Simulation summary

| compound | symmetry | case | functional | remark | result | measured |
|---|---|---|---|---|---|---|
| ScNbCN | #187 | - | TPSS | - | density of states within about 0.2 eV of the Fermi energy 0.372 states/eV per atom | - |
| C8H20Cl4Se2Sn | #14 | - | DD-RSH-CAM | - | calculated band gap Eg 5.46 eV | - |
| Sc4NiPt3Cu4Sn4 | #215 | - | r2SCAN | - | density of states within about 0.4 eV of the Fermi energy 0.335 states/eV per atom | - |
| MgTiF6 | #163 | under uniaxial strain of -3% in the [0001] direction | HSE06 | - | unit-cell edge length a 5.058 Å; unit-cell edge length c 8.925 Å; ρ_calc 3.127 g/cm^3; mean nearest-neighbour distance 1.883 Å; min. Mg–1NN distance 1.990 Å; longest Mg bond length in the first coordination shell 1.990 Å | - |
| paramontroseite VO2 | - | under uniaxial strain of +1% in the [001] direction | HSE06 | - | net magnetic moment μ 0.33 μB/atom | - |
| ScZrNi4Al2 | #187 | - | SevenNet-l3i5 (machine-learned potential) | - | frequency of the lowest Γ-point optical mode (negative values denote imaginary frequencies) 98.29 cm-1 | - |
| CIN | #160 | - | rVV10 | - | single-crystal elastic constant C33 126.6 GPa; single-crystal elastic constant C44 3.24 GPa; Poisson's ratio (Voigt–Reuss–Hill average) 0.268 | - |
| In5GaAl2N2P6 | #8 | under uniaxial strain of +1% in the [001] direction | r2SCAN | - | longest In bond length in the first coordination shell 2.568 Å; average lateral strain -0.262 % | - |
| laitakarite (Bi4Se3) | - | under uniaxial strain of +1.2% in the [11-20] direction | vdW-DF3-opt2 | - | strain energy per atom 0.472 meV atom⁻¹; applied uniaxial stress (σ > 0 for tension) 0.542 GPa | - |
| InB3N3P | #38 | at 6 GPa | PBEsol | - | unit-cell edge length a 2.593 Å; length of lattice vector b 8.430 Å; unit-cell edge length c 9.055 Å; ρ_calc 3.696 g/cm^3; mean nearest-neighbour distance 1.555 Å; min. In–1NN distance 2.184 Å | - |
| TlInAl2Po4 | #125 | - | rSCAN | doubtful: it includes the strain energy of another functional's geometry | ΔEf -0.31 eV atom⁻¹ | - |
| Ag2CdSnSTe3 | #8 | ordered, space group Cm, 50% unlike pairs | HISS+SOC | - | calculated band gap Eg 1.03 eV | - |
| TiMo2S6 | #8 | biaxially strained by -1% in the (100) plane | LDA | - | density of states within about 0.2 eV of the Fermi energy 0.365 states/eV per atom | - |
| YLuSi2 | Amm2 | - | HSE06 | without LO-TO splitting | highest-frequency Γ mode without LO–TO splitting 359 cm-1 | - |
| Ni3AuC | #221 | - | SOGGA | - | net magnetic moment μ 0.11 μB/atom | - |
| HBr phase III | #36 | biaxially strained by -1.2% in the (001) plane | rev-vdW-DF2 | - | calculated band gap Eg 4.40 eV | - |
| CuCNS | #186 | +3.38% [0001]/[11-20] shear strain | DD-r2SCANH | - | calculated band gap Eg 4.12 eV | unstrained CuCNS (P63mc): band gap 3.6 eV |
| SO2 | #41 | at 1 GPa | HSE06+D3 | - | calculated band gap Eg 4.28 eV | - |
| TlMgBiI6 | #149 | - | LDA | - | calculated band gap Eg 2.27 eV | - |
| Pd5Cu2Sb | #139 | - | HSE06 | - | density of states within about 0.2 eV of the Fermi energy 0.349 states/eV per atom | - |
| MgNi2Al | P63/mmc | - | EAM (force field) | without LO-TO splitting | highest-frequency Γ mode without LO–TO splitting 332 cm-1 | - |
| K2NaTa3O9 | #164 | - | HSE06+BSE | - | real part of the complex refractive index at 589 nm with excitonic effects 2.336 | - |
| CsNa2Sb | #160 | - | vdW-DF3-opt1 | doubtful: the gap is so narrow that the bands may be crossed or inverted | calculated min. direct gap 0.186 eV | - |
| Cu3S2Se | #160 | - | N12 | - | density of states within about 0.2 eV of the Fermi energy 0.810 states/eV per atom; G_VRH 14.73 GPa; aggregate Young's modulus Y (VRH) 41.74 GPa; single-crystal elastic constant C11 94.86 GPa; single-crystal elastic constant C12 73.34 GPa; single-crystal elastic constant C13 71.29 GPa | - |
| W2Ag4CuNi | #129 | - | MACE-MPA-0 (machine-learned potential) | - | ΔEf 0.75 eV atom⁻¹ | - |
| Y2Sc3GaN6 | #6 | - | r2SCAN | - | V/N 12.2 Å³/atom | - |
| Mo3Co2NiSi3 | P3m1 | +2% uniaxial strain along [1-100] | r2SCAN | - | unit-cell edge length a 3.841 Å; unit-cell edge length c 10.15 Å; ρ_calc 7.141 g/cm^3; mean nearest-neighbour distance 2.341 Å; min. Si–1NN distance 2.257 Å; longest Si bond length in the first coordination shell 2.870 Å | - |
| Ag2SnTiTe4 | Fmm2 | - | HSE06 | - | calculated band gap Eg 0.48 eV | - |
| C8H4N2Se2 | P21/c | at 0.5 GPa | r2SCAN+D3(BJ)-ATM | - | V/N 12.0 Å³/atom | - |
| hemusite (Cu6SnMoS8) | - | - | r2SCAN50 | - | calculated band gap Eg 4.03 eV | - |
| MnCu3Te4 | #215 | - | LDA | - | ΔEf -0.03 eV atom⁻¹ | - |
| Ti4CdSb | #187 | - | SevenNet-l3i5 (machine-learned potential) | - | compression modulus 121 GPa | - |